At the HISS level, NbPdSi [Pnma] shows an atomic volume of 14.8 Å³ per atom. According to r2SCAN-L, Nb2Se8TaW [P-6m2] (remark: doubtful: it includes the strain energy of another functional's geometry) has a formation energy per atom of -0.82 eV per atom. According to DFT-r2SCAN, Co6CuNi5 [Immm] has a spin polarization near the Fermi level of -68.09 % and a largest local magnetic moment (spin contribution) of 1.944 μB. At the GW (G₀W₀@HSE06) level, spinel Li2MoO4 shows a computed minimum vertical band gap of 6.823 eV. At the r2SCAN+rVV10 level, AlLiNi2 [P4/mmm] shows a formation energy per atom of -0.29 eV per atom. At the DFT-PBEsol level, LaRbS2 [R-3m] shows a ρ of 4.027 g/cc, an average nearest-neighbor distance ⟨d_NN⟩ of 3.001 Å, a unit cell dimension a of 4.266 Å, a lattice parameter c of 22.64 Å and a mean bond length between the S site and its 3 nearest neighbours of 2.885 Å. When it is measured, a = 4.292, c = 22.89 Å (Guinier powder diffraction). According to HSE06+D3(BJ), O2Se [Fm-3m] has a computed bandgap of 1.32 eV. According to PET-OMat-S (machine-learned potential), Zr2MnIn [P4/mmm] has an atomic volume of 19.4 Å³ per atom. According to DFT-PBEsol, PtRhCo8 [P4/m] (+2% biaxial strain in the (001) plane) has an atomic volume of 11.5 Å³ per atom. At the DFT-r2SCAN level, IrMoNi [P21/m] shows a Debye temperature derived from elastic moduli of 407.9 K. According to DFT-PBEsol, MgZnSiAl2 [I4mm] (+1% uniaxial strain along [110]) has a power reflection coefficient at 589 nm of 68.12 %, a 589 nm refractive index of 5.189, an absorption index k at 589 nm of 5.176 and an absorption index k at 193 nm of 2.116. According to SOGGA11, C6H4N2Se [P21/c] (under 1.5 GPa pressure) (remark: doubtful) has an effective mass of electrons of 3.99 m₀. At the CHGNet 0.3.0 (machine-learned potential) level, AgCu3Ga4Pt8 [Immm] (under 5 GPa pressure) shows an atomic volume of 14.3 Å³ per atom. According to MS-PBEl, zircon-type O4ScV [I41/amd] (remark: doubtful: it includes the strain energy of another functional's geometry) has a formation energy per atom of -2.85 eV per atom. At the DFT-PBEsol level, CrNi4 [I4/m] shows a formation energy per atom of -0.03 eV per atom. At the GW (G₀W₀@r2SCAN) level, BiCs2I6In [Fm-3m] shows a computed minimum vertical band gap of 1.153 eV. According to DFT-r2SCAN, MnSn [C2/m] has a computed bandgap of 0.00 eV. According to DFT-PBEsol, Hg2Se7Zn5 [R3m] has a formation energy per atom of -0.51 eV per atom. At the DFT-r2SCAN level, CCoFe2La [P4/mmm] shows a formation energy per atom of 0.29 eV per atom. According to DFT-PBEsol, GeNbSiZr [Pmmm] (-1% equibiaxial strain in (100)) has an atomic volume of 16.8 Å³ per atom. At the DFT-HSE06 level, an isolated sheet of HfSe8Ti2Zr (+1% in-plane uniaxial strain perpendicular to the shortest lattice vector) shows a unit cell dimension a of 7.319 Å, a b lattice parameter of 12.83 Å, an average nearest-neighbor distance ⟨d_NN⟩ of 2.587 Å, a thickness t measured between outermost atomic centres of 3.095 Å, a minimum first-shell coordination distance d_min of Ti of 2.569 Å and a maximum distance from Ti to its first-shell neighbors of 2.575 Å. According to MS2, MnPdGa2 [P4/mmm] (remark: not the ground state) has an atomic volume of 13.7 Å³ per atom. According to DFT-r2SCAN, Ga2PAs [P-4m2] has an atomic volume of 21.4 Å³ per atom. At the MACE-MPA-0 (machine-learned potential) level, AlCoMnRh [P42/mmc] shows an E − E(F-43m ordering) of 25.69 meV/atom. At the DFT (LDA) level, Co4CuIn [F-43m] shows a computed bandgap of 0.00 eV. At the DFT-PBEsol level, BaCu2Se2 [Pnma] (+1.5% equibiaxial strain in (001)) shows a photon energy at which the absorption coefficient reaches 10 μm⁻¹ of 1.762 eV, a power reflection coefficient at 589 nm of 36.23 %, a 589 nm refractive index of 3.855, an absorption index k at 589 nm of 0.780, a 193 nm refractive index of 2.033 and an absorption index k at 193 nm of 2.176. According to SCAN, NScZr [P-6m2] has an average DOS within approximately ±0.2 eV of the Fermi level of 0.347 states/eV per atom. At the rVV10 level, C3H9ClSi [P21/m] shows a computed minimum vertical band gap of 5.612 eV. At the AM05 level, Ag3Pt [Pm-3m] shows an atomic volume of 16.2 Å³ per atom. According to r2SCAN-L, MgRh2V [Fm-3m] has a formation energy per atom of -0.45 eV per atom. According to DFT (LDA), MgCd4Zn3S8 [P3m1] has a hole conductivity effective mass (directional harmonic mean) of 0.447 m₀. According to DFT-r2SCAN, CCr2N [Ama2] has a formation energy per atom of -0.21 eV per atom.